Computed values

| formula | symmetry | system | functional | result | observed |
|---|---|---|---|---|---|
| NbTiZrN3 | Imm2, no. 44 | (001)-plane biaxial strain: -0.8% | GGA-PBE | lattice parameter a 3.096 angstrom; lattice parameter b 4.397 angstrom; c-axis length 9.495 angstrom; calculated density 7.040 g/cm³; mean nearest-neighbor separation 2.172 angstrom; minimum distance from N to its nearest neighbors 2.121 angstrom | - |
| GaFe3B | Pm-3m, no. 221 | ferromagnetic order | WC | DOS near E_F (about ±0.4 eV) 0.880 states/eV per atom; spin polarization near the Fermi level -50.28 %; maximum site-projected spin moment 1.420 μ_B | - |
| stishovite (SiO2) | P42/mnm | - | GGA-PBE | theoretical energy band gap 5.16 eV | optical gap 8.75 eV (single crystal, 290 K, optical absorption threshold) |
| InScN2 | Pmn2_1, no. 31 | - | GGA-PBEsol | formation energy per atom -0.84 eV atom⁻¹ | - |
| HfTiO4 | C2/m | +4.5% biaxial strain in the (001) plane | GGA-PBEsol | mean atomic volume 14.0 Å³ per atom | - |
| TiVS4 | P-3m1 | on the lattice of TiSnS4 | GGA-PBE | maximum site-projected spin moment 1.464 μ_B | - |
| NbCrN2 | R-3m, no. 166 | - | GGA-PBEsol | lattice parameter a 3.037 angstrom; c-axis length 14.18 angstrom; calculated density 7.609 g/cm³; mean nearest-neighbor separation 2.086 angstrom; minimum distance from Cr to its nearest neighbors 2.055 angstrom; distance from Cr to its farthest first-shell neighbor 2.055 angstrom | - |
| ScAlCl6 | R3, no. 146 | - | PET-OMat-S+D3(BJ) (machine-learned potential) | mean atomic volume 24.0 Å³ per atom | - |
| cinnabar HgTe | - | - | GGA-PBEsol | mean atomic volume 29.9 Å³ per atom | HgTe (F-43m): volume 33.70 Å³/atom (diffraction) |
| In4PAs2Sb | P3m1, no. 156 | - | DFT-LDA | mean atomic volume 28.4 Å³ per atom | - |
| Nb3HfSi4 | Pm, no. 6 | - | PET-OMAD-S (machine-learned potential) | K_0 166 GPa | - |
| W2MoS3Se3 | - | sheet | GGA-PBE | electron effective mass m* 0.43 m_e | - |
| Cd2SeTe | P3m1, no. 156 | - | HSE06@PBE | theoretical energy band gap 0.81 eV | - |
| Ag3Ca3PAs2 | P-6, no. 174 | - | PET-OMat-S (machine-learned potential) | formation energy per atom -0.77 eV atom⁻¹ | - |
| FeHo2BaS5 | I4/mcm, no. 140 | - | GGA-PBE | lattice parameter a 7.655 angstrom; c-axis length 13.38 angstrom | - |
| SnCdSe2 | P4mm, no. 99 | - | DFT-LDA | DOS near E_F (about ±0.2 eV) 0.217 states/eV per atom; average Fermi velocity 4.758 10⁵ m/s | - |